HfO2(100) surface (P42/nmc), thickness t = 8.9 Å / PBE / calculated smallest direct gap 3.408 eV; vs lab value: bulk HfO2 (monoclinic, P21/c): smallest direct gap = 5.61 eV (powder, 300 K, diffuse reflectance)